Formula  Symmetry  Case  Method  Remark  Result  lab value
HfMoN2  #62  -  r²SCAN  -  elongation of the equilibrium shape 1.03; flatness of the equilibrium shape 1.04; share of the equilibrium shape on its main form of face 30 %; mean surface energy of the equilibrium shape 2.074 J/m²; formation energy of a 5 nm particle -1.082 eV per atom; sphericity of the equilibrium shape 0.95  -
calcite-type InBO3  -  -  HSE  or more  least vertical distance from the electrons' band to the next, near its edge, in HSE06 3 eV  -
TaIrZn  #63  -  r²SCAN  -  volume 15.7 Å³ per atom  -
BaBS3  #1  -  r²SCAN  -  net moment 0.00 μB per atom  -
Ag2ZnSiO4  I-4  -  HSE  -  volume 13.1 Å³ per atom  Ag2ZnSiO4 (Pc): volume = 12.98 Å³/atom (diffraction)
BaNd2CuO5  #127  -  r²SCAN  -  energy of formation -2.86 eV per atom  -
Zr5Sn3Si (0001) surface  #193  -  r²SCAN  -  work function 3.46 eV  -
La5Sb3  #193  -  revTPSS  -  theoretical band gap 0.00 eV  -
PbS  #63  -  the study of doping limits (r2SCAN+rVV10, against HSE06's band edges)  -  n-type doping limit below the conduction-band bottom -0.04 eV; p-type doping limit above the valence-band top -0.11 eV  -
Co3Ga  #194  dilute Si solute  r²SCAN  -  heat of solution of Si -0.94 eV; heat of solution of Si at saturation 0.02 eV; change of volume by one atom of Si -2.1 Å³  -
DyNiSn (100) surface  #62  nonmagnetic calculation  r²SCAN  -  surface energy 1.38 J/m²  -
AgCuZnSiTe4  #82  -  HSE  -  theoretical least direct gap 1.66 eV; theoretical band gap with spin-orbit coupling 1.44 eV  -